DFT results

compound & symmetry & system & functional & remark & net moment [μB/atom] & measured \\
\hline
Cu$_3$Pt$_2$Co$_3$ & P-4m2 & +1.5% uniaxial strain along [001] & BLYP & - & 0.73 & - \\
EuTe & Fm-3m & +2% uniaxial strain along [111], other dimensions held & PBE & - & 3.49 & - \\
NbRuMn$_2$O$_6$ & R3 & - & PBE & not the ground state & 0.90 & - \\
Co$_9$Fe & Amm2 & - & r2SCAN & - & 1.86 & - \\
PdCo & R-3m & - & revPBE & - & 1.07 & PdCo (Fm-3m): saturation moment per atom = 1.16 μB (extrapolated to 0 K and infinite field, magnetic induction) \\
Ge$_2$MoCrSe$_6$ & - & 2D sheet & PBEsol & not the ground state & 0.54 & - \\
RuCo & P3m1 & - & PBE & - & 0.55 & - \\
Fe$_4$ScP$_2$ & P4$_2$/mnm & - & PBE & - & 0.53 & - \\
VTa$_2$MoO$_8$ & Cm & +1% biaxial strain in the (001) plane, other dimensions held & r2SCAN & - & 0.25 & - \\
TiF & P6$_3$mc & at 10 GPa & LDA & - & 0.32 & - \\
Co$_5$La & Cccm & -3.6% uniaxial strain along [010] & PBEsol & - & 1.09 & unstrained Co5La (CaCu5 type, P6/mmm): saturation moment per atom = 1.18 μB (4.2 K) \\
RbCrO$_2$ & R-3m & at 10 GPa & LDA & - & 0.72 & - \\
Zn$_2$Mn$_3$Cr$_3$C$_2$ & P-4m2 & -0.75% biaxial strain in the (110) plane & PBE & - & 1.08 & - \\
NiZrHfGe$_4$ & Cmcm & - & PBE & - & 0.00 & - \\
Pb$_2$Al$_2$MnRe & P-4m2 & - & PBE & - & 0.46 & - \\
cubic perovskite RuSrO$_3$ & - & - & vdW-DF-cx & not the ground state & 0.34 & RuSrO3 (Pnma): net moment = 0.324 μB/atom (roughly, extrapolated to 0 K, by SQUID magnetometry, on a single crystal) \\